SrNiPt3S5O3 (space group Cm, No. 8) by r2SCAN -> maximum site-projected spin moment 1.444 Bohr magnetons
hexagonal Pd2Si, ε_biax = +1% in the (10-10) plane by HSE06 -> DOS within ~0.2 eV of E_F 0.166 states/eV per atom, strain energy per atom 1.434 meV/atom, average in-plane stress (tensile positive) 1.555 GPa
D019 MoIr3 by EV93 (remark: doubtful: the average over energy may be far from the value at the Fermi level itself, and can even change the other way) -> DOS within ~0.2 eV of E_F 0.608 states/eV per atom
Ti7Sn (space group I4/mmm) by MACE-MPA-0 (machine-learned potential) -> second-order elastic constant C44 58.93 GPa, Poisson's ratio ν_H in the Hill approximation 0.361, isotropic aggregate V_P 5.193 km/s, polycrystalline transverse sound velocity 2.421 km/s, θ_D from the mean sound velocity 311.8 K
Fe (space group Fm-3m), spins up-up-down-down by PBEsol+SOC -> DOS within ~0.4 eV of E_F 1.355 states/eV per atom, maximum site-projected spin moment 1.236 Bohr magnetons, highest atom-resolved orbital moment m_L in absolute value 0.035 Bohr magnetons, total energy with respect to the ferromagnetically initialised state -25.13 meV per Fe atom [experiment: Fe (γ, Fm-3m): ordered moment 0.7 μB (for Fe, neutron diffraction)]
Nb2CoIrNi8 (space group P-4m2, No. 115), [100] axis strained uniaxially by -1.6% by PBEsol -> net magnetization 0.24 μB/atom
Ba2RuCoO6 (space group Fm-3m) by MACE-MPA-0 (machine-learned potential) -> G_H 37.60 GPa, VRH-averaged elastic modulus E 102.0 GPa, second-order elastic constant C11 138.4 GPa, second-order elastic constant C12 107.7 GPa, second-order elastic constant C44 67.37 GPa, Poisson's ratio ν_H in the Hill approximation 0.356
La2Y2Ge2O (space group I4/mmm, No. 139) by SevenNet-0 (machine-learned potential) -> lowest optical phonon frequency at Γ (imaginary shown as negative) -65.90 cm^-1
Nb3RuMo4 (space group P4/mmm) by PBEsol -> theoretical electronic band gap 0.00 eV
FeNi2Ag (space group P4/mmm, No. 123) by PBEsol+DMFT -> maximum long-time d-shell magnetic moment in the paramagnetic phase 2.292 Bohr magnetons, max. d-shell μ_inst 2.612 Bohr magnetons
GdCr4C4 (space group I4/m) by r2SCAN (remark: doubtful) -> net magnetization 1.19 μB/atom
Cd3SeTe2 (space group I4/mmm, No. 139) by PBEsol -> reflectivity at 589 nm 40.92 %, refractive index at a wavelength of 589 nm 4.370, k at 589 nm 0.865, refractive index at a wavelength of 193 nm 1.323, k at 193 nm 1.463
Y2BiO2 (space group I4/mmm) by WC (remark: doubtful: it includes the strain energy of another functional's geometry) -> E_f -2.78 eV/atom
HfTiSe3Te (space group Cm, No. 8) by r2SCAN+rVV10 -> lattice parameter along the a axis 14.16 Å, unit-cell edge length b 3.704 Å, unit cell dimension c 6.437 Å, crystal density 6.500 g/cm3, average nearest-neighbor distance ⟨d_NN⟩ 2.619 Å, β (conventional cell) 116.6 °
C4H5NO3 (space group P212121, No. 19) by HSE06+D3 -> maximum distance from H to its first-shell neighbors 1.091 Å
CrFe3Te4 (space group P-43m, No. 215) by PBEsol -> DOS within ~0.2 eV of E_F 1.228 states/eV per atom, spin polarization around the Fermi energy -58.98 %, maximum site-projected spin moment 2.261 Bohr magnetons
FeCo3Ni12 (space group P4/mmm, No. 123) by MACE-MPA-0 (machine-learned potential) (remark: without LO-TO splitting) -> highest Γ-point phonon frequency 263 cm^-1
PbHfO3 (space group Ima2), +4.5% shear strain between [001] and [010] by mBJ -> theoretical electronic band gap 3.12 eV [experiment: unstrained PbHfO3 (perovskite, Pbam): band gap 3.4 eV (optical measurement)]
MgLa2Cu3Al4 (space group P-4m2, No. 115), ε_biax = -2.4% in the (100) plane by PET-OMat-S (machine-learned potential) -> strain energy per atom 8.656 meV/atom, average in-plane stress (tensile positive) -3.099 GPa
Fe3Pd2Pt4Ni3 (space group P2/m) by EAM (force field) -> volume 12.8 Å³/atom
In2TaNbO8 (space group P2, No. 3) by MACE-MPA-0+D3(BJ) (machine-learned potential) -> E_f -2.47 eV/atom
AgTlSiSe4 (space group I-4, No. 82) by PBEsol -> volume 25.2 Å³/atom
Sr3Al2O6 (space group I4/mmm, No. 139) by r2SCAN -> hole conductivity effective mass (directional harmonic mean) 1.085 mₑ
Mg2SnSiN4 (space group Aem2, No. 39) by r2SCAN (remark: doubtful) -> hole conductivity effective mass (directional harmonic mean) 1.014 mₑ
WOs2Ga (space group P4/mmm, No. 123) by r2SCAN -> θ_D from the mean sound velocity 357.1 K
U2Hf (space group P6/mmm, No. 191) by PET-OMat-S (machine-learned potential) -> G_H 78.17 GPa, VRH-averaged elastic modulus E 184.8 GPa, second-order elastic constant C11 200.3 GPa, second-order elastic constant C12 81.52 GPa, second-order elastic constant C13 27.37 GPa, second-order elastic constant C33 202.6 GPa
BaLa2Nb2O9 (space group I4/mmm, No. 139) by HSE06+D3(BJ) -> E_onset (α = 10 μm⁻¹) 4.316 eV, reflectivity at 589 nm 14.62 %, refractive index at a wavelength of 589 nm 2.238, k at 589 nm 0.000, refractive index at a wavelength of 193 nm 2.459, k at 193 nm 1.145
Ca4Ag3Ge (space group R-3m), at 3 GPa by r2SCAN -> ΔV/V -5.874 %
hcp Ar (space group P63/mmc, No. 194), under 4 GPa by HISS -> electron band mass 0.49 mₑ [experiment: Ar (solid, Fm-3m) at ambient pressure: electron mass 0.45 m_e (from Wannier series of CH3I impurity, impurity exciton spectra)]
wurtzite InAs (space group P63mc, No. 186), ε_biax = +0.8% in the (10-10) plane by r2SCAN -> strain energy per atom 1.200 meV/atom, average in-plane stress (tensile positive) 0.866 GPa
LiZn2GaS4 (space group I-42m, No. 121) by PBEsol -> electron band mass 0.22 mₑ
BaSrCuAsO (space group Cm, No. 8) by r2SCAN (remark: doubtful: a label or description may not fit the structure that was computed) -> configurational energy relative to the ordered Pm structure containing 57% unlike pairs 4.346 meV/atom